Calculated properties

Li2(NH3)2Te (C2/m) by G0W0 with spin-orbit coupling -> calculated band gap 4.1 eV
Pt19Ag6Au5B4 (P1) by r2SCAN -> calculated band gap 0.0 eV
MgCrPt4 (P4/mmm) by r2SCAN -> calculated band gap 0.0 eV
Ag16FeAl7B8O32 (P1) by HSE06 -> calculated band gap 0.9 eV
Lu6Y4Te15 (C2/m) by HSE06 -> calculated band gap 1.2 eV
CsTaN2 (I-42d) by r2SCAN -> calculated band gap 2.6 eV [measured: CsTaN2 (Fd-3m): band gap = 2.2 eV (powder, diffuse reflectance)]
Tl3Sb (P63/m), NM calculation by r2SCAN+rVV10 -> calculated band gap 0.0 eV
Li2VF6 (C2/m) by HSE06 -> calculated band gap 3.3 eV
YBiS3 (Pnma) by HSE06 -> calculated band gap 2.7 eV
orthorhombic ZnGeN2 (Pna21) by G0W0 with spin-orbit coupling -> calculated band gap 3.5 eV [measured: band gap = 3.4 eV (photoluminescence)]
Hf2O3Te (P21/c) by HSE06 -> calculated band gap 1.7 eV
sillenite Bi12GeO20 by r2SCAN+rVV10 -> calculated band gap 2.9 eV [measured: band gap = 3.25 eV (optical)]